Simulation summary

Q: What does HSEsol give for cubic CsBAsO₄F [P2₁3, #198]?
A: The volume is 15 Å³ per atom.

Task: estimate the r2SCAN result for hexagonal Be₅Sc₂C₄ [P6₃/mmc, #194].
Answer: bulk modulus K 183 GPa

Task: estimate the PET-MAD, harmonic, on a structure that the potential relaxed and DFT didn't result for orthorhombic PtZr₂Sb₄ [Cmcm, #63].
Answer: MLIP-predicted lowest ω_opt(Γ) (< 0 if imaginary) 23 cm^-1, maximum phonon frequency at Γ from a machine-learned interatomic potential (no NAC) 217 cm^-1, lowest cell-doubling zone-boundary phonon frequency (MLIP, imaginary modes shown as negative) -14 cm^-1, MLIP minimum phonon frequency ω_min (negative if imaginary, otherwise 0) -14 cm^-1 and maximum phonon frequency (machine-learning potential) 218 cm^-1

Task: estimate the r2SCAN+U result for BaHfO2(O2) [P42/mmc].
Answer: mass per unit volume 8.02 g/cm³

Q: What does r2SCAN give for tetragonal Ga₂Ni₄Ca (310) [P4₂/mnm, #136] (non-spin-polarized)?
A: The surface energy σ is 1.4 J m-2.

Task: estimate the r2SCAN+rVV10 result for monoclinic IrRuO₅ [C2/m, #12].
Answer: mass per unit volume 7.97 g/cm³, cohesive energy 5.01 eV/atom and DOS at EF 0.115 per eV per atom

Q: What does r2SCAN give for Cs2KAgF6 [Fm-3m]?
A: The volume is 20 Å³ per atom.
Experimentally, Cs2KAgF6 (Fm-3m) has a volume of 19.31 Å³/atom (diffraction).

Task: estimate the HSE06 result for orthorhombic ZnO [Cmmm, #65].
Answer: computed bandgap 2.1 eV
In the lab, ZnO (P63mc) shows a band gap of 3.4 eV (298 K).

Task: estimate the r2SCAN result for tetragonal NiMn₃BaAs₃ [P4/nmm, #129].
Answer: shear modulus μ 31 GPa and Young's modulus 80 GPa

Task: estimate the r2SCAN result for Fe10AlB3 [Fm-3m].
Answer: maximum magnetic moment on an individual atom 2.58 μ_B, saturation magnetisation μ_0M_s 1.81 T, modulus of the electron spin polarization P(EF) 30 % and energy gain of the FM state over the most stable alternative spin configuration 181 meV per magnetic atom

Q: What does r2SCAN give for orthorhombic RuY₂O₆ [Pbca, #61]?
A: The maximum magnetic moment on an individual atom is 0.85 μ_B, the saturation magnetisation μ_0M_s is 0.00 T and the energy gain of the FM state over the most stable alternative spin configuration is -11 meV per magnetic atom.

Q: What does BEEF-vdW against the same mixture relaxed again give for monoclinic Hf₂B [C2/m, #12] (compare: mixture)?
A: The BEEF-vdW decomposition energy ΔEd (compound minus competing-phase mixture) is 33 meV atom⁻¹.

Task: estimate the r2SCAN result for tetragonal NbCu₅O₄ [P4/n, #85] (non-spin-polarized).
Answer: computed bandgap 0.0 eV

Task: estimate the r2SCAN result for trigonal AlInZn₃N₄ [P3m1, #156].
Answer: volume 12 Å³ per atom

Task: estimate the PBEsol result for cubic Ga₃Ni₈Ti₅ [Pm-3m, #221].
Answer: bulk modulus K 179 GPa

Q: What does r2SCAN give for monoclinic NbTa₄Ti₅Cu₅O₂₅ [C2/m, #12]?
A: The formation enthalpy is -2.6 eV/atom.

Task: estimate the r2SCAN+rVV10 result for BBi [P21/m].
Answer: volume 21 Å³ per atom

Q: What does the learned potential PET-OMATPES, at its own relaxed structure and not DFT's give for monoclinic Ga₂MnSrO₆ [P2₁/c, #14]?
A: The volume after relaxation with a machine learning potential is 11.02 Å³ per atom, the ML-potential energy of formation for structures optimised with the same potential is -2.266 eV/atom and the ML-potential decomposition energy (negative if stable, all structures relaxed with the same potential) is 74 meV atom⁻¹.

Q: What does r2SCAN linear response, Monte Carlo give for rhombohedral Tc₂CrLiO₆ [R3, #146]?
A: The linear-response Curie temperature TC is 442 K.

Task: estimate the r2SCAN result for orthorhombic Ru₂SiO₆ [Pnma, #62].
Answer: mass per unit volume 5.57 g/cm³, energy relative to competing phases 150 meV atom⁻¹ and cohesive energy 5.46 eV/atom

Q: What does r2SCAN+U+rVV10 give for LaFe3O6 [Pna21]?
A: The maximum magnetic moment on an individual atom is 3.93 μ_B, the saturation magnetisation μ_0M_s is 0.00 T and the energy gain of the FM state over the most stable alternative spin configuration is -158.1 meV per magnetic atom.

Task: estimate the r2SCAN result for Ca3HfO5 [P21/c].
Answer: volume 13 Å³ per atom

Task: estimate the PBEsol result for the (001) surface of CoBe3O [P-4m2] (no spin).
Answer: surface energy σ 3.1 J m-2

Q: What does r2SCAN give for orthorhombic Cu₃Co₂La [Cmmm, #65]?
A: The formation enthalpy is 0.0 eV/atom.